First-principles data

Hf₄CoBi₂ (space group I4/mcm, #140) was studied in PBEsol, where its cell volume per atom equals 22 A^3/atom.
The (10-11) surface of Mo2Al (space group P-3m1) (8.8 Å film) was studied in PBEsol, where its workfunction equals 4.0 eV.
Within r²SCAN, β-NaS (space group P63/mmc) is found to have an electron effective mass m* of 0.52 m_e.
Within PET-MAD-S 1.6 (machine-learned potential), the (100) surface of Ti5WZn2 (space group I4/mmm) (11.3 Å film) is found to have a surface energy σ of 2.1 J m⁻².
Within HISS, a (11-20)-oriented PdNi₅ surface (space group P-6m2, #187) (d_slab = 3.8 Å) (remark: doubtful: it includes the strain energy of another functional's geometry) is found to have a surface energy σ of 1.2 J m⁻².
Measurements on Ba0.25Sr0.75TiO3 (alloy, Pm-3m) find a band gap of 3.4 eV (film, UV-vis spectrophotometry). Within HSE06, a K-on-Sr substitution (site 1 of 2) in ordered Ba₀.₂₅Sr₀.₇₅TiO₃ (space group P4/mmm, #123) (1 out of 6) (remark: doubtful: the k-mesh, or the interpolation on it, may be too coarse) is found to have a calculated width of the largest electronic gap close to E_F of 3.208 eV.
Within PET-OMat-S (machine-learned potential), a Zn-on-Co substitution in LaIrCoSi₂ (space group I-4m2, #119) (1 out of 5) is found to have a ΔE_sub of 1.1 eV.
Within PBEsol, a neutral Ti vacancy in TiTa₂Nb₃C₃ (space group R3, #146) (36-site supercell, all Δμ = 0 relative to the elemental phases) is found to have an E_f of 5.4 eV.
a (110)-oriented Ca₂Mg₃Y surface (space group P4/mmm, #123) (d_slab = 5.4 Å) was studied in r²SCAN (remark: doubtful), where its density of states within about 0.2 eV of the Fermi energy equals 0.929 states/eV per atom.
Ag2Cu3 (space group P42/m) was studied in HISS, where its density of states within about 0.4 eV of the Fermi energy equals 0.225 states/eV per atom.
A neutral P-on-Ga antisite in GaPO₂S₂ (space group P1, #1) (36-site supercell, all Δμ = 0 relative to the elemental phases) was studied in r²SCAN, where its E_f equals 3.1 eV.
A neutral Hf vacancy in Hf₆TiN₇ (space group R-3, #148) (simulation box of 28 atoms) was studied in HSE06, where its density of states within about 0.4 eV of the Fermi energy equals 0.188 states/eV per atom.